Q: What does DFT (PBEsol) give for GeSiO4 [Cmmm]?
A: The average volume per atom is 8.6 A^3/atom.

Q: What does DFT (PBE) give for a t-NbLaO4(001) slab (14.7 Å film)?
A: The surface formation energy is 0.62 J m-2.

Task: estimate the DFT (PBEsol) result for cubic Al12Mo [#204].
Answer: lattice constant a 7.536 Å, theoretical density 3.257 g cm⁻³, nearest-neighbor distance averaged over all atoms 2.713 Å and minimum nearest-neighbour distance 2.713 Å
As measured, it has a = 7.575 Å (body-centred cubic) and a density of 3.28 g/cm³ (pycnometric).

Task: estimate the DFT (PBE) result for N-site S (site 1 of 2) in beta-Ge3N4 [#176] (1 in 16).
Answer: lattice constant a 8.311 Å, cell parameter along the c axis 3.155 Å, avg. dopant–NN distance (3 neighbors) 2.274 Å and volumetric strain based on volume per atom 5.973 %

Task: estimate the revPBE result for a slab cut parallel to the (010) plane of ScBaGeSi (about 8 Å thick (on the ordered crystal's own axes), with Pb for the outermost Ge).
Answer: near-Fermi-level density of states (DOS, window half-width ≈ 0.2 eV) 0.744 states/eV per atom

Q: What does PBE+D3(BJ) give for tetragonal WMoSe6 [#103] (remark: doubtful: the gap is so narrow that the bands may be inverted)?
A: The conduction-band effective mass is 0.31 mₑ.

Q: What does HSE06 hybrid DFT give for α-cristobalite SiO2?
A: The calculated min. direct gap is 7.562 eV.
Measurements on SiO2 (P42/mnm) find an optical gap of 8.75 eV (single crystal, 290 K, optical absorption threshold).

Q: What does DFT (PBE) give for an orthorhombic Ti2ZrN3(010) slab [#71] (4.4 Å film)?
A: The near-Fermi-level density of states (DOS, window half-width ≈ 0.2 eV) is 0.537 states/eV per atom.